First-principles data

hybrid DFT (HSE06) predicts that rhombohedral ordered Cd₀.₂Zn₀.₈Se₀.₂Te₀.₈ (R3m, No. 160) has a calculated band gap of 1.26 eV.

hybrid DFT (HSE06) predicts that AlBNP (P3m1) (+0.75% biaxial strain in the (0001) plane) has a calculated band gap of 2.25 eV.

DFT (LDA) gives MgZrRh (P4/nmm) a calculated band gap of 0.00 eV.

HSE12 predicts that cubic CaFeO3 (Pm-3m) (on the lattice of SrFeO3) has a calculated band gap of 0.00 eV.

As measured, unstrained GeO2 (rutile, P42/mnm) has a band gap of 4.68 eV (10 K, optical absorption). hybrid DFT (HSE06) predicts that beta-cristobalite-type GeO₂ (I4̄2d, No. 122) (uniaxial [001] strain of -1.2%) has a calculated band gap of 5.87 eV.

r²SCAN0 predicts that Cd6TeSe5 (Cm) has a calculated band gap of 2.12 eV.

DFT-PBEsol predicts that tetragonal Al3 As2 Cu1 Se2 (P4̄m2, No. 115) has a calculated band gap of 0.93 eV.

HSEsol predicts that tetragonal Ag1 Ni1 Pd1 Sn1 (I4̄m2, No. 119) has a calculated band gap of 0.00 eV.